Computed values

Task: estimate the r²SCAN result for the monoclinic ZrMnS₃ (001) surface in P2₁/m, no. 11 (14.4 Å slab).
Answer: EA 5.25 eV

Task: estimate the PBEsol result for a (0001)-oriented film of CoMn₃ (roughly 8 Å in thickness, outermost Co sites occupied by Ir).
Answer: work function Φ 5.28 eV

Q: What does LDA (VWN) give for Cd6S2SeTe3 in Cm (remark: doubtful: the gap is so narrow that the bands may be crossed or inverted)?
A: The theoretical electronic band gap is 0.14 eV.

Q: What does PBEsol give for the F_{O} defect (site 1 of 2) in monoclinic La₆CN₂O₃ in C2/m, no. 12 (F doping level: 16.7%)?
A: The DOS within ~0.4 eV of E_F is 0.292 states/eV per atom.

Task: estimate the TM result for orthorhombic NpI₃ in Cmcm, no. 63.
Answer: magnetization M 1.00 Bohr magnetons per atom

Task: estimate the rVV10 result for a sheet of SnSiTe3 in P-31m (1 layer).
Answer: work function Φ 5.09 eV

Task: estimate the WC result for triclinic GaInTeS₅ in P1, no. 1 (remark: doubtful: it includes the strain energy of another functional's geometry).
Answer: mixing enthalpy with respect to P1 In₂TeS₅ and P1 Ga₂TeS₅ 1.538 meV per atom

Q: What does r²SCAN give for the Zr_{Ta} defect (site 1 of 2) in rhombohedral Nb₂Ta₃Hf₂C₇ in R3̄m, no. 166 (Zr doping level: 16.7%)?
A: The DOS within ~0.4 eV of E_F is 0.271 states/eV per atom.

Q: What does PBEsol give for the cubic PdRuP (110) surface in F4̄3m, no. 216 (7.8 Å slab)?
A: The work function Φ is 4.80 eV.

Task: estimate the TASK result for a (010)-oriented film of Ga₂HgSe₂ (t_film ≈ 9 Å, surface ∥ parent {11-20}_hex, S replacing the outermost Se).
Answer: EA 3.62 eV

Task: estimate the r²SCAN result for ScMn6Sn6 in P6/mmm.
Answer: DOS within ~0.4 eV of E_F 0.684 states/eV per atom, spin polarisation in the vicinity of the Fermi level -44.10 % and highest spin moment of any atom 3.699 μB
Measurements on it find an ordered moment of 2.19 μB (for Mn, 2 K, neutron diffraction).

Task: estimate the PET-OMat-S (machine-learned potential) result for tetragonal Hg₂Cd₂MgS₅ in I4̄m2, no. 119.
Answer: min. optical phonon freq. at Γ (imag. as negative) 26.53 cm⁻¹

Q: What does r2SCAN+rVV10 give for a neutral C vacancy (next to 1 Fe) in Y2FeC2 in C2/m (30-atom cell, from the pure elements) (remark: doubtful: it includes the strain energy of another functional's geometry)?
A: The E_form is 1.29 eV.

Task: estimate the PBEsol result for the Pd_{Ni} defect (site 9 of 9) in orthorhombic Ni₉Co₃Fe₂Mn₂ in Pmm2, no. 25 (Pd doping level: 5.56%).
Answer: DOS within ~0.4 eV of E_F 1.030 states/eV per atom, spin polarisation in the vicinity of the Fermi level -9.29 %, net spin magnetic moment per cell 40.78 μB and highest spin moment of any atom 2.841 μB

Task: estimate the optB88-vdW result for the orthorhombic FeLaSi₂ (100) surface in Cmcm, no. 63 (10.3 Å slab).
Answer: DOS within ~0.2 eV of E_F 0.784 states/eV per atom, spin polarisation in the vicinity of the Fermi level -24.56 % and highest spin moment of any atom 1.791 μB

Q: What does rev-vdW-DF2 give for the Ge_{S} defect in 2H-NbS₂ in P6₃/mmc, no. 194 (substitution level 1/16) (remark: doubtful: it includes the strain energy of another functional's geometry)?
A: The substitution energy E_sub is 2.30 eV.